Computed values

Se4 V1 Y1 (I4₁/a) was studied in HSE06, where its calculated energy band gap equals 0.9 eV.
Within HSE06+BSE, carbon ditelluride (Cmce) is found to have an optical transition energy (median) of 2.813 eV.
Within GW (G0W0@r²SCAN), B3 Ga2 N5 (Cm) (+1.5% (010) biaxial strain) is found to have a calculated energy band gap of 4.0 eV.
Al5 Fe1 (P-62m) (ferromagnetic (10-11) sheets with alternating magnetization) was studied in r2SCAN, where its average volume per atom equals 14 Å³/atom.
ZrHf2Al4 (I4/mmm) (on the lattice of ZrTa2Al4) was studied in SG4, where its density of states within about 0.2 eV of the Fermi energy equals 0.607 states/eV per atom.
Within PBEsol, F1 Nb1 O3 Tl2 (I4mm) is found to have a hole eff. mass (directional harmonic avg.) of 0.887 mₑ.
Ag1 Au2 Cu1 In2 (R3m) was studied in PBEsol, where its average volume per atom equals 21 Å³/atom.
Within r2SCAN, Ag1 In1 Sn2 Te4 (P2/m) is found to have an average volume per atom of 30 Å³/atom.
Within SevenNet-0 (machine-learned potential), Cd2 F6 Sr1 (C2/m) is found to have a G_H of 14.68 GPa, a Hill-averaged Young's modulus of 39.33 GPa, a Poisson's ratio (Voigt–Reuss–Hill average) of 0.340, a polycrystalline longitudinal sound velocity of 3.728 km s⁻¹, a polycrystalline transverse sound velocity of 1.838 km s⁻¹ and a Debye temperature from elastic constants of 234.0 K.
Sr6FeCoC8 (P-1) (on the lattice of Ba6FeCoC8) was studied in HSE06, where its calculated energy band gap equals 0.0 eV.
rhenium triboride (R-3m) was studied in TM, where its density of states within about 0.2 eV of the Fermi energy equals 0.321 states/eV per atom.
Within SevenNet-l3i5+D3(BJ) (machine-learned potential), Ag3 Br5 K2 (C2/m) is found to have an average volume per atom of 28 Å³/atom.
Within r2SCAN, S3 Se4 Zn7 (Imm2) (+1% biaxial strain in (001), no Poisson relaxation) is found to have a hole eff. mass (directional harmonic avg.) of 0.370 mₑ, a strain energy per atom of 1.849 meV atom⁻¹ and a mean in-plane stress (negative in compression) of 1.501 GPa.
Ta1 W7 (C2/m) was studied in PBEsol, where its heat of formation equals -0.1 eV atom⁻¹.
Cu2 Y2 Zn1 (P4/mbm) was studied in HSE06, where its calculated energy band gap equals 0.0 eV.
Within r2SCAN, As4 C2 Ge1 (Pn-3m) is found to have a theoretical density of 1.269 g cm⁻³, a ⟨d_NN⟩ of 1.870 Å, a unit-cell edge length a of 10.12 Å and a d_avg (As site to first-shell neighbours) of 1.742 Å.
Within LDA, trigonal silver fulminate (AgNCO) (R-3) (remark: doubtful: it includes the strain energy of another functional's geometry) is found to have a heat of formation of 0.3 eV atom⁻¹.
C₂₀H₁₈ (C2) (+3.6% biaxial strain in (001), no Poisson relaxation) was studied in r²SCAN+D3(BJ), where its calculated direct band gap equals 3.395 eV.
Cs1 F6 Li1 Zr1 (P312) was studied in SG4, where its mean clamped-ion dielectric constant equals 2.024, its orientationally averaged refractive index in the long-wavelength limit equals 1.423 and its birefringence n_∥ − n_⊥ relative to the optic axis equals -0.004.
Within HSE06, K4 Ni1 P2 (R-3m) (lattice fixed to that of K₄PtP₂) is found to have a total magnetic moment per atom of 0.3 Bohr magnetons per atom.
Pd5S5O3 (Cm) (on the lattice of Ni5S5O3) was studied in HSE06, where its calculated energy band gap equals 0.0 eV.
tungsten mononitride (P6₃mc) (+1.6% (0001) biaxial strain) was studied in PET-OMAD-S (machine-learned potential), where its average volume per atom equals 10 Å³/atom. In experiments on unstrained WN (P-6m2), the volume is 10.23 Å³/atom (diffraction).
Within HSE06, C1 Hf1 In2 (P6₃/mmc) is found to have a density of states within about 0.2 eV of the Fermi energy of 0.664 states/eV per atom.
Within r2SCAN, Ti7 W5 (Cmmm) (+3% (001) biaxial strain) is found to have a unit-cell edge length a of 6.630 Å, a b lattice parameter of 19.71 Å, a length of lattice vector c of 3.108 Å, a theoretical density of 10.26 g cm⁻³, a ⟨d_NN⟩ of 2.740 Å and a min. Ti–1NN distance of 2.697 Å.